Computed values

With PET-OMat corrected by r²SCAN, we obtain for zircon TbVO4 an abs(mean αL) over 300–1200 K of 6.2 ppm/K and a difference between the highest and lowest linear thermal expansion coefficients along the crystallographic axes over 300–1200 K, from molecular dynamics with a DFT-corrected machine-learning potential of 7.6 ppm/K.
Calculations on Rb2PtF6 (#164) with r²SCAN+rVV10 yield a ρ_calc of 5.66 g/cm^3 and a cohesive energy Ec of 3.88 eV/atom.
With r²SCAN, we obtain for CsB3O5 (#9) a volume of 14 Å3/atom. As measured, CsB3O5 (P212121) has a volume of 13.49 Å³/atom (diffraction).
Calculations on Na2H2S3O10F2 (#5) with DD-r²SCANH yield a theoretical bandgap energy of 11.4 eV.
Calculations on BaPtF6 (#148) with PBE yield a ρ_calc of 6.05 g/cm^3, a signed distance to the hull of all other phases (positive above) of -176 meV atom⁻¹ and a cohesive energy Ec of 4.21 eV/atom.
Calculations on PrPd4Zn2 (#139) with r²SCAN yield a ρ_calc of 9.73 g/cm^3, a signed distance to the hull of all other phases (positive above) of 70 meV atom⁻¹ and an electronic density of states at the Fermi level N(EF) of 0.40 per eV per atom.
Calculations on ZrCoGa (P-62m) with PBE yield a ρ_calc of 7.79 g/cm^3, a signed distance to the hull of all other phases (positive above) of -54 meV atom⁻¹, a cohesive energy Ec of 5.18 eV/atom and an electronic density of states at the Fermi level N(EF) of 0.69 per eV per atom.
With r²SCAN, we obtain for ordered K0.25Li0.75Br (#31) a formation enthalpy of -1.8 eV/atom.
Calculations on RuSn2 (#225) with r²SCAN yield a ρ_calc of 8.83 g/cm^3, a signed distance to the hull of all other phases (positive above) of 134 meV atom⁻¹, a cohesive energy Ec of 4.30 eV/atom and an electronic density of states at the Fermi level N(EF) of 0.84 per eV per atom.
With r²SCAN, we obtain for Ti5Se4 (#87) a bulk modulus B0 of 90 GPa.
With r²SCAN, we obtain for CaLaIr3Al (P-6m2) a formation enthalpy of -0.8 eV/atom.
Calculations on V6O13 (#12) with PBE yield a magnetic moment per atom of 0.2 μ_B/atom.